TaNb5AsBi5 (space group Imm2) was studied in rev-vdW-DF2, where its D(E) averaged from about 0.4 eV below to about 0.4 eV above E_F equals 0.440 states/eV per atom.

tetragonal ordered Sr0.5Ca0.5RuGe (space group P4mm) was studied in DFT-PBEsol, where its D(E) averaged from about 0.4 eV below to about 0.4 eV above E_F equals 0.462 states/eV per atom.

Within HISS, MnGa4 (space group Im-3m) (+2% biaxial strain in the (001) plane) is found to have a D(E) averaged from about 0.4 eV below to about 0.4 eV above E_F of 0.280 states/eV per atom, a largest single-site spin moment (m_max) of 3.466 μ_B, a strain energy of 4.451 meV atom⁻¹ and a ⟨σ_∥⟩ (tension positive) of 2.101 GPa. Measurements on MnGa4 (Im-3m) find an ordered moment of 0.8 μB (for Mn, at 1.5 K, by neutron powder diffraction, on a polycrystal).

Within DFT-HSE06, Sc3Ti3Ru2Al4 (space group I4/mmm) is found to have a D(E) averaged from about 0.4 eV below to about 0.4 eV above E_F of 0.530 states/eV per atom, an ω_max(Γ) of the simulation cell of 367.8 cm⁻¹ and an enthalpy of mixing ΔH_mix from the P4/mmm end members Sc3RuAl2 and Ti3RuAl2 of 37.59 meV atom⁻¹.

orthorhombic Al6Ga3ZrHf2 (space group Fmmm) (at a pressure of 4 GPa) was studied in WC, where its D(E) averaged from about 0.4 eV below to about 0.4 eV above E_F equals 0.309 states/eV per atom.

Within HSE12s, monoclinic In3ZrHf2Mg6 (space group C2/m) is found to have a D(E) averaged from about 0.4 eV below to about 0.4 eV above E_F of 0.372 states/eV per atom and an enthalpy of mixing ΔH_mix from the P4/mmm end members Mg2HfIn and Mg2ZrIn of -0.312 meV atom⁻¹.

Within OFR2, tetragonal SnAlZn4La6 (space group I4/mmm) is found to have a D(E) averaged from about 0.4 eV below to about 0.4 eV above E_F of 0.869 states/eV per atom.

trigonal ordered PtS1.25Te0.75 (space group P3m1) was studied in DFT (LDA), where its D(E) averaged from about 0.4 eV below to about 0.4 eV above E_F equals 0.280 states/eV per atom.

Within DFT-r2SCAN, tetragonal Sn8RuMn3 (space group P422) is found to have a D(E) averaged from about 0.4 eV below to about 0.4 eV above E_F of 0.482 states/eV per atom, a spin polarization ratio near the Fermi energy of -11.90 %, an ω_max(Γ) of the simulation cell of 219.2 cm⁻¹, a largest single-site spin moment (m_max) of 3.751 μ_B and an enthalpy of mixing ΔH_mix from the I4/mcm end members MnSn2 and RuSn2 of -37.23 meV atom⁻¹.

Within WC, orthorhombic Ge3Se4 (space group Pbam) is found to have a D(E) averaged from about 0.4 eV below to about 0.4 eV above E_F of 0.248 states/eV per atom.

tetragonal Mo3Nb2Ta (space group P4/mmm) was studied in DFT-PBEsol, where its D(E) averaged from about 0.4 eV below to about 0.4 eV above E_F equals 0.711 states/eV per atom.

monoclinic La6Sb3Se2S (space group C2/m) (+3% strain applied along the [010] axis) was studied in DFT (LDA), where its D(E) averaged from about 0.4 eV below to about 0.4 eV above E_F equals 0.498 states/eV per atom.

tetragonal Ru3MnV2 (space group P4/mmm) was studied in AM05 (remark: not the ground state), where its D(E) averaged from about 0.4 eV below to about 0.4 eV above E_F equals 0.960 states/eV per atom, its spin polarization ratio near the Fermi energy equals 24.33 % and its largest single-site spin moment (m_max) equals 3.334 μ_B.

Within DFT-PBEsol, rhombohedral VTa3Nb2 (space group R-3m) is found to have a D(E) averaged from about 0.4 eV below to about 0.4 eV above E_F of 1.157 states/eV per atom, a VRH shear modulus G of 53.78 GPa, a Hill Young's modulus E_H of 147.8 GPa, an ω_max(Γ) of the simulation cell of 327.6 cm⁻¹, an enthalpy of mixing ΔH_mix from the Fd-3m end members NbV2 and NbTa2 of 3.559 meV atom⁻¹ and a ν_VRH of 0.374.

Within DFT-PBEsol, Cd3Be3S5Te (space group P3m1) is found to have a D(E) averaged from about 0.4 eV below to about 0.4 eV above E_F of 0.085 states/eV per atom.

Within DFT-HSE06, SrCa3Mg6Ga2 (space group R3m) is found to have a D(E) averaged from about 0.4 eV below to about 0.4 eV above E_F of 0.514 states/eV per atom.

Within DFT (LDA), orthorhombic In2CoSr (space group Cmcm) is found to have a D(E) averaged from about 0.4 eV below to about 0.4 eV above E_F of 0.877 states/eV per atom.

hexagonal ZrWC2 (space group P-6) (at the lattice parameters of WTiC2) was studied in DFT-r2SCAN, where its D(E) averaged from about 0.4 eV below to about 0.4 eV above E_F equals 0.493 states/eV per atom.

orthorhombic PdPt2B (space group Imma) was studied in MS-PBEl, where its D(E) averaged from about 0.4 eV below to about 0.4 eV above E_F equals 0.535 states/eV per atom.

monoclinic SnSi4C (space group Cm) was studied in r2SCAN-L, where its D(E) averaged from about 0.4 eV below to about 0.4 eV above E_F equals 0.192 states/eV per atom.

orthorhombic ordered Mn2FeSi0.5Ge2.5 (space group Immm) was studied in DFT-PBEsol, where its D(E) averaged from about 0.4 eV below to about 0.4 eV above E_F equals 0.554 states/eV per atom, its spin polarization ratio near the Fermi energy equals -16.60 %, its ω_max(Γ) of the simulation cell equals 365.4 cm⁻¹, its largest single-site spin moment (m_max) equals 1.916 μ_B and its enthalpy of mixing ΔH_mix from the Cmmm end members Mn2FeGe3 and Mn2FeSi3 equals 16.49 meV atom⁻¹.

Within DFT-PBEsol, trigonal TiWNbO9 (space group P3m1) (at the lattice parameters of NbWIrO9) is found to have a D(E) averaged from about 0.4 eV below to about 0.4 eV above E_F of 0.617 states/eV per atom, a spin polarization ratio near the Fermi energy of -4.84 % and a largest single-site spin moment (m_max) of 0.227 μ_B.

Within DFT-HSE06, β-elemental tin is found to have a D(E) averaged from about 0.4 eV below to about 0.4 eV above E_F of 0.416 states/eV per atom.

monoclinic Ga2In2N3Sb (space group Pm) was studied in SOGGA11, where its D(E) averaged from about 0.4 eV below to about 0.4 eV above E_F equals 0.168 states/eV per atom.